DFT results

Calculations on tetragonal uranium manganese germanide UMn<sub>2</sub>Ge<sub>2</sub> (space group I4/mmm, tetragonal) with AM05 yield a calculated energy gap of 0.0 eV. Experimentally, it has a band gap of 0 eV (ThCr2Si2 type, a metal, no gap). With r²SCAN, we obtain for tetragonal intermetallic AuCu<sub>3</sub> (space group I4/mmm, tetragonal) (+1.5% [001] uniaxial strain) a calculated energy gap of 0.0 eV. When unstrained AuCu3 (Fm-3m) is measured, the band gap is 0 eV (a metal, no gap). Calculations on orthorhombic Cd<sub>4</sub>Hg<sub>4</sub>Se<sub>7</sub>Te (space group Pmm2, orthorhombic) with HSE yield a calculated energy gap of 0.5 eV. Calculations on rhombohedral ScGe<sub>3</sub>O<sub>6</sub>H<sub>3</sub> (space group R3m, rhombohedral) with mBJ yield a calculated energy gap of 2.8 eV. Calculations on RuTi2O6 (space group P312) (on the lattice of TaTi2O6) with HSE yield a calculated energy gap of 0.0 eV. Calculations on CaPS3 (space group R-3) with DFT-LDA yield a calculated energy gap of 2.6 eV. With PBEsol+DMFT, we obtain for tetragonal intermetallic CoNi<sub>2</sub>Hg (space group P4/mmm, tetragonal) a calculated energy gap of 0.0 eV. With HSE, we obtain for ScPdNiGa (space group F-43m) a calculated energy gap of 0.0 eV. Calculations on monoclinic intermetallic AuAg<sub>2</sub>In<sub>4</sub> (space group C2/m, monoclinic) with HSE yield a calculated energy gap of 0.0 eV. Calculations on monoclinic perovskite BiMnO<sub>3</sub> (space group C2/c, monoclinic) (spin polarization neglected) with r²SCAN yield a calculated energy gap of 0.0 eV. Experiment gives BiMnO3 (monoclinic distorted perovskite, C2/c) a band gap of 0.9 eV (powder, soft X-ray emission and absorption). With MS2, we obtain for MgZnS2 (space group Pmc21) a calculated energy gap of 3.2 eV. Calculations on trigonal MoSiGe (space group P3<sub>2</sub>12, trigonal) (+0.75% isotropic strain within the (11-20) plane) with TPSS (remark: doubtful: the gap is so narrow that the bands may be crossed or inverted) yield a calculated energy gap of 0.1 eV. With GLLB-SC, we obtain for triclinic C<sub>4</sub>Br<sub>4</sub>S<sub>3</sub> (space group P-1, triclinic) (pressure: 2 GPa) a calculated energy gap of 2.5 eV. Calculations on CH8N4O4Te (space group P-1) (+2% biaxial strain in the (100) plane, other dimensions held) with rVV10 yield a calculated energy gap of 2.5 eV. With GLLB-SC, we obtain for triclinic C<sub>6</sub>H<sub>14</sub>F<sub>2</sub>N<sub>2</sub>O<sub>10</sub>Sn<sub>2</sub> (space group P-1, triclinic) (pressure: 3 GPa) a calculated energy gap of 3.7 eV. Calculations on C10H16O5 (space group P1) (at 2 GPa) with DD-r2SCANH yield a calculated energy gap of 9.5 eV. Calculations on tetragonal MgAg<sub>2</sub>GeSe<sub>4</sub> (space group I-42m, tetragonal) with HSE yield a calculated energy gap of 1.2 eV. With r2SCAN0, we obtain for rhombohedral scandium lead zirconium oxide Sc<sub>2</sub>PbZrO<sub>6</sub> (space group R3, rhombohedral) a calculated energy gap of 5.4 eV. Calculations on hexagonal gallium selenide Ga<sub>2</sub>Se<sub>3</sub> (space group P6<sub>1</sub>, hexagonal) (+0.5% isotropic strain within the (10-10) plane) with HSE yield a calculated energy gap of 1.9 eV. Experiment gives unstrained Ga2Se3 (phase not stated) a band gap of 1.9 eV. With HSE, we obtain for monoclinic In<sub>3</sub>Ga<sub>4</sub>PAs<sub>6</sub> (space group Cm, monoclinic) a calculated energy gap of 0.9 eV. Calculations on hexagonal scandium thallium carbide ScTl<sub>3</sub>C<sub>3</sub> (space group P6<sub>3</sub>/mmc, hexagonal) with rev-vdW-DF2 yield a calculated energy gap of 0.0 eV. With GGA-PBEsol, we obtain for tetragonal RuIrNi<sub>4</sub>Al<sub>2</sub>C (space group P4/mmm, tetragonal) (+2.4% [110] uniaxial strain) a calculated energy gap of 0.0 eV. Calculations on SrMgPd2Si2 (space group P-3m1) with HSE12 yield a calculated energy gap of 0.0 eV. Calculations on monoclinic In<sub>7</sub>GaAs<sub>4</sub>Bi<sub>4</sub> (space group Pm, monoclinic) with SG4 yield a calculated energy gap of 0.0 eV. Calculations on triclinic C<sub>7</sub>H<sub>7</sub>ClO<sub>4</sub> (space group P-1, triclinic) (+3% isotropic strain within the (010) plane) with DSH yield a calculated energy gap of 5.8 eV. Calculations on SrCa3Rh2Ag2N2 (space group Fmmm) with HSE yield a calculated energy gap of 0.0 eV. Calculations on tetragonal intermetallic Fe<sub>7</sub>Pd<sub>9</sub> (space group I4/mmm, tetragonal) (biaxially strained by +1% in the (110) plane, cell otherwise fixed) with GGA-PBEsol (remark: not the ground state) yield a calculated energy gap of 0.0 eV. Calculations on hexagonal Ba<sub>2</sub>PbBr<sub>3</sub>I<sub>3</sub> (space group P-6, hexagonal) with HSE yield a calculated energy gap of 3.9 eV. Calculations on tetragonal palladium nickel antimonide Pd<sub>9</sub>NiSb<sub>2</sub> (space group P4/mmm, tetragonal) with mBEEF yield a calculated energy gap of 0.0 eV. Calculations on monoclinic Bi<sub>6</sub>S<sub>4</sub>Se<sub>2</sub>Te<sub>3</sub> (space group Cm, monoclinic) with HSE06+D3(BJ) yield a calculated energy gap of 0.8 eV. With DD-r2SCANH, we obtain for triclinic C<sub>16</sub>H<sub>8</sub>F<sub>6</sub>O<sub>6</sub>S<sub>2</sub> (space group P-1, triclinic) (pressure: 0.5 GPa) a calculated energy gap of 4.1 eV. Calculations on orthorhombic Ag<sub>2</sub>SiTe<sub>3</sub> (space group Imm2, orthorhombic) (-0.75% [100] uniaxial strain) with HSEsol yield a calculated energy gap of 0.0 eV.